{"formula": "Ca2CeO4", "sg": "No. 55", "case": "(010) slab", "xc": "DFT-r2SCAN", "E_vac − E_VBM [eV]": 4.8}
{"formula": "KMgAs", "sg": "P4/nmm", "case": "(001) surface", "xc": "DFT-r2SCAN", "E_vac − E_VBM [eV]": 2.1}
{"formula": "ErBi15Nb16O64", "sg": "No. 1", "xc": "DFT-r2SCAN", "E_f [eV per atom]": -2.4}
{"formula": "RbPbAsO4", "sg": "No. 62", "xc": "DFT-r2SCAN", "E_f [eV per atom]": -1.6}
{"formula": "Ba2Au3Pb5", "sg": "No. 72", "xc": "DFT-r2SCAN", "theoretical density [g cm⁻³]": 10.46, "E_hull (compound itself excluded from the hull) [meV per atom]": -4, "cohesive energy of the solid [eV per atom]": 3.35, "DOS at EF [per eV per atom]": 0.35}
{"formula": "Cd3Al2Se6", "sg": "No. 146", "xc": "r2SCAN+rVV10", "E_f [eV per atom]": -0.8}
{"formula": "monoclinic ZnSiO3 pyroxene", "xc": "DFT-HSE06", "calculated VBM–CBM gap [eV]": 5.5}
{"formula": "V5Mn4Os", "sg": "No. 123", "case": "nonmagnetic calculation", "xc": "DFT-r2SCAN", "mean atomic volume [Å^3/atom]": 12}
{"formula": "ScGeSe3", "sg": "R-3", "xc": "DFT-r2SCAN", "r2SCAN-calculated ε_inf": 7.88}
{"formula": "TlTi2(PO4)3", "sg": "R-3c", "xc": "DFT-HSE06", "calculated VBM–CBM gap [eV]": 4.1}
{"formula": "ThPb3", "sg": "No. 221", "case": "(110) slab", "xc": "DFT-r2SCAN", "specific surface energy [J m-2]": 0.6}
{"formula": "Ho3Pt2Ga9", "sg": "No. 71", "xc": "DFT-r2SCAN", "E_f [eV per atom]": -0.8}
{"formula": "AgZnGaSe3", "sg": "No. 8", "xc": "HSE06+D3", "calculated lowest direct bandgap [eV]": 1.24, "calculated Eg (with SOC) [eV]": 1.20, "theoretical density [g cm⁻³]": 5.68, "E_hull (compound itself excluded from the hull) [meV per atom]": 21}
{"formula": "Ca2Ga3", "sg": "No. 43", "xc": "BEEF-vdW", "theoretical density [g cm⁻³]": 4.01, "E_hull (compound itself excluded from the hull) [meV per atom]": 32, "DOS at EF [per eV per atom]": 0.40}
{"formula": "pyrite-type MgSe2", "sg": "No. 205", "xc": "DD-RSH-CAM with spin-orbit coupling", "calculated difference between the lowest direct and fundamental band gaps (E_dir − Eg) in DD-RSH-CAM [eV]": 0.22}
{"formula": "RuGa3", "sg": "No. 136", "xc": "DFT-HSE06", "calculated lowest direct bandgap [eV]": 1.24}
{"formula": "InGa3O6", "sg": "No. 2", "case": "chlorine at an interstitial site", "xc": "the study of a defect (r2SCAN, against HSE06's band edges)", "defect formation enthalpy at mid-gap EF under the growth conditions most favourable to the defect [eV]": 4.10, "interstitial formation energy at mid-gap (elemental reference) [eV]": 2.90}
{"formula": "RbReO4", "sg": "I41/a", "xc": "r2SCAN+rVV10", "B0 [GPa]": 27, "experiment": "bulk modulus 19.5 GPa (synchrotron powder XRD in a diamond-anvil cell)"}
{"formula": "CdZn4Te4Se", "sg": "No. 44", "case": "substitutional germanium on the selenium site", "xc": "r2SCAN+rVV10, against HSE06's band edges", "EC − ED [eV]": 1.79, "acceptor level above the VBM [eV]": 0.75, "ionisation energy of the defect's deepest level with respect to the closer band edge [eV]": 0.75}
{"formula": "BeTe", "sg": "No. 216", "case": "(110) slab, atoms: as cut, against: water", "xc": "band alignment (HSE06, as a correction to r2SCAN+rVV10)", "CBM energy above the H⁺/H₂ level at pH 7 (HSE06) [eV]": 1.44, "depth of the valence band edge below the water oxidation level at pH 7 with the HSE06 hybrid functional [eV]": -0.01, "limiting driving force for water splitting at pH 7 (HSE06) [eV]": -0.01}
{"formula": "Ti3SiC2", "sg": "No. 194", "case": "double counting: fixed, kelvin: 600, wavelength: 633", "xc": "r2SCAN+DMFT at 600 K with a fixed double counting, paramagnetic, from the conductivity under 0.5 eV", "DMFT plasma energy from the partial conductivity sum rule with a cutoff of 0.5 eV [eV]": 4.33}
{"formula": "CaIr2P2", "sg": "No. 154", "xc": "DFT-HSE06", "calculated VBM–CBM gap [eV]": 0.8}
{"formula": "Ag2ZnGeSeS3", "sg": "No. 8", "xc": "r2SCAN+rVV10", "theoretical density [g cm⁻³]": 5.03, "E_hull (compound itself excluded from the hull) [meV per atom]": 37, "cohesive energy of the solid [eV per atom]": 3.42}
{"formula": "MgZn4O5", "sg": "No. 156", "xc": "HSE06+D3", "mean atomic volume [Å^3/atom]": 12}
{"formula": "Ba2CdTe3", "sg": "No. 62", "case": "start: r²SCAN", "xc": "GW (G₀W₀@r2SCAN)", "calculated VBM–CBM gap [eV]": 2.7}
{"formula": "Ba2VO4", "sg": "No. 14", "case": "(011) slab", "xc": "r2SCAN+U+rVV10", "specific surface energy [J m-2]": 0.8}
{"formula": "Y3GaO6", "sg": "No. 36", "case": "(110) slab", "xc": "DFT-r2SCAN", "remark": "on (110), O next to Y, H to O and Y", "kinetic barrier to dissociation of surface-bound H2O with the r2SCAN meta-GGA [eV]": 0.05, "r2SCAN TS energy for H2O dissociation relative to the gas-phase molecule and clean surface [eV]": -1.12}
{"formula": "Ba2CaMoO6", "sg": "Fm-3m", "case": "(111) surface", "xc": "DFT-r2SCAN", "specific surface energy [J m-2]": 1.1}
{"formula": "Er3Sb2Se", "sg": "No. 71", "case": "(010) slab", "xc": "DFT-r2SCAN", "specific surface energy [J m-2]": 0.6}
{"formula": "antiperovskite Mn3CuN", "sg": "Pm-3m", "xc": "DFT-r2SCAN", "remark": "the magnetic order is undecided", "largest local moment [μ_B]": 3.19, "saturation magnetisation μ_0M_s [T]": 2.04, "abs(P(EF)) [%]": 6, "energy gain of the FM state over the most stable alternative spin configuration [meV per magnetic atom]": 2, "experiment": "Mn3CuN (tetragonal, P4/mmm): ordered moment 2.85 μB (for Mn, Mn I and II sites, approximate)"}
{"formula": "In3GeO6", "sg": "Cmc21", "case": "(130) surface", "xc": "DFT-r2SCAN", "specific surface energy [J m-2]": 0.5}
{"formula": "SbO2", "sg": "Pnna", "xc": "DFT-r2SCAN", "mean atomic volume [Å^3/atom]": 13, "experiment": "volume 12.77 Å³/atom (diffraction)"}